Calculated properties

N12 run on LaMn7O12 [Im-3], at 8 GPa finished: net magnetic moment = 1.27 μB per atom [lab value: LaMn7O12 (C2/m): net moment 0.2 μB/atom (a remanent moment, at a low temperature, by magnetisation measurements, on a polycrystal)]
DFT (PBEsol) run on CsK2MnSe4 [I-42m], spins 120° spiral finished: net magnetic moment = 0.00 μB per atom
DFT (LDA) run on YbFe2Ge2 [I4/mmm, No. 139], spins ferromagnetic finished: net magnetic moment = 0.61 μB per atom
optB88-vdW run on UCu2Si2 [I4/mmm, No. 139] finished: net magnetic moment = 0.48 μB per atom [lab value: net moment 0.35 μB/atom (at 2 K, by magnetisation measurements, on a single crystal)]
DFT (PBEsol) run on WMoCo8Al2 [P3m1, No. 156] finished: net magnetic moment = 0.15 μB per atom
HLE16 run on C12H20CoN2O12 [C2/m], at 1 GPa finished: net magnetic moment = 0.06 μB per atom
DFT (PBEsol) run on quaternary Heusler MnRhCoSn finished: net magnetic moment = 1.25 μB per atom [lab value: saturation moment per atom 1.208 μB (5 K, SQUID magnetometry)]
vdW-DF run on PbReF6 [R-3] finished: net magnetic moment = 0.38 μB per atom